LaFeSi [P4/nmm], (100) surface, 8.1 Å film / GGA-PBEsol / average nearest-neighbor distance ⟨dNN⟩ 2.431 angstrom / slab thickness d between the centres of the outermost atoms 6.560 angstrom / minimum distance between any two atoms 2.253 angstrom
MoSeTe [P3m1], neutral Se vacancy (site 1 of 4), 36-atom cell / LDA / net spin magnetisation per cell 0.002 Bohr magnetons / max. atomic spin moment ms 0.001 Bohr magnetons
rutile SnO₂ / LDA / calculated VBM–CBM gap 0.88 eV; vs expt.: band gap = 3.6 eV (300 K, optical)
TiSi, (010) film, about 10 Å thick, with Mo for the outermost Ti / LDA / density of states N(E) averaged over approximately EF ± 0.2 eV 0.893 states/eV per atom
GaInSb₂ [#156], (112̄0)-oriented surface, 4.5 Å film / GGA-PBE / average nearest-neighbor distance ⟨dNN⟩ 2.691 angstrom / slab thickness d between the centres of the outermost atoms 3.058 angstrom / minimum distance between any two atoms 2.646 angstrom
In2Ga2AlP5 [Cm], neutral Ga-on-P antisite (next to 2 Al, 1 Ga and 1 In), 30-atom cell, from the pure elements / MACE-MPA-0 (machine-learned potential) / defect formation enthalpy ΔHf 1.63 eV
KSbS₂ [#15] / HSE06@PBE / calculated VBM–CBM gap 2.32 eV; vs expt.: band gap = 1.67 eV (polycrystal, 300 K, database entry flagged as not calculated)
NiCoSi₄ [#123], (101)-oriented surface, 12.3 Å film / LDA / work function 5.03 eV
MoTiN₂O₂ [#12], (001)-oriented surface, 12.6 Å film / optB88-vdW / CBM depth below vacuum 5.19 eV
MoSnS₄ [#187] / vdW-DF2 / calculated E_gap (HOMO-LUMO) 0.059 eV
InGaSSe [Cm], sheet, 2 layers / r2SCAN+D3(BJ) / ionisation energy 6.00 eV
Sn₂Ge₃CSi₄ [#8] / r²SCAN / mean atomic volume 21.2 Å³/atom
RuZrSi₂ [#26], (010)-oriented surface, 7.1 Å film / GGA-PBEsol / average nearest-neighbor distance ⟨dNN⟩ 2.476 angstrom / slab thickness d between the centres of the outermost atoms 5.994 angstrom / minimum distance between any two atoms 2.419 angstrom
In [#229], Pb_In center, 1 in 32 / GGA-PBE / lattice constant a 3.821 angstrom / average of the 8 shortest interatomic distances from the doping site 3.360 angstrom / ΔV/V (per-atom volumes) 0.887 %
InMn₂B₂ [#65] / PET-OMat-S (machine-learned potential) / mean atomic volume 10.6 Å³/atom
CuCo2S4 [I41/amd] / GGA-PBE / density of states N(E) averaged over approximately EF ± 0.4 eV 0.487 states/eV per atom